[DFT (r2SCAN)] tetragonal Au2Mn [I4/mmm]: net spin moment = 1.40 Bohr magnetons per atom [measured: saturation moment per atom 1.13 μB (tetragonal, in a saturating field, field-induced ferromagnetic state, fields up to 300 kOe, pulsed-field magnetization)]
[hybrid DFT (HSE06)] monoclinic SnCoNa2O4 [C2/m]: calculated band-gap energy = 2.99 eV
[DFT-PBEsol] triclinic ordered Si1.25Ge1.75N4 [P1]: calculated min. direct gap = 3.341 eV
[DFT-PBEsol] rhombohedral ordered SnS1.25Se0.75 [R3m]: calculated band-gap energy = 0.49 eV [measured: SnS1.25Se0.75 (alloy, P-3m1): optical gap 1.71 eV (300 K, piezoreflectance)]
[optB88-vdW] WC-type TaAs, +3% biaxial strain in the (0001) plane (remark: without LO-TO splitting): highest phonon wavenumber at q = 0 (without LO–TO splitting) = 235 cm-1 [measured: TaAs (I41md): highest zone-centre phonon 261 cm⁻¹ (at room temperature, by polarised Raman scattering, on a single crystal)]
[PET-MAD-S 1.6 (machine-learned potential)] CoNiGeSi [Pmc21], -3% uniaxial strain along [001]: cell volume per atom = 12.3 Å³/atom
[PET-OMAD-S (machine-learned potential)] cubic TaC, -0.8% biaxial strain in the (001) plane (remark: without LO-TO splitting): highest phonon wavenumber at q = 0 (without LO–TO splitting) = 590 cm-1
[DFT-PBE] In2Ga2SeTe3 [Fmm2], +1.2% biaxial strain in the (001) plane (remark: without LO-TO splitting): highest phonon wavenumber at q = 0 (without LO–TO splitting) = 231 cm-1
[PET-OMat-S+D3(BJ) (machine-learned potential)] Mg6ZnS7 [R-3m]: cell volume per atom = 16.9 Å³/atom
[DFT-PBE] tetragonal ordered Hf0.5Zr0.5N [P4/mmm], -1.5% uniaxial strain along [110]: mean ε_trans = 0.269 %
[HSE06@PBE] rhombohedral MgSiN2 [R3m], +3% biaxial strain in the (0001) plane: calculated band-gap energy = 2.46 eV [measured: unstrained MgSiN2 (Pna21): band gap 5.6 eV (X-ray emission and absorption)]
[DFT (LDA)] ZrTi3Si4 [Pm]: density of states within about 0.4 eV of the Fermi energy = 0.394 states/eV per atom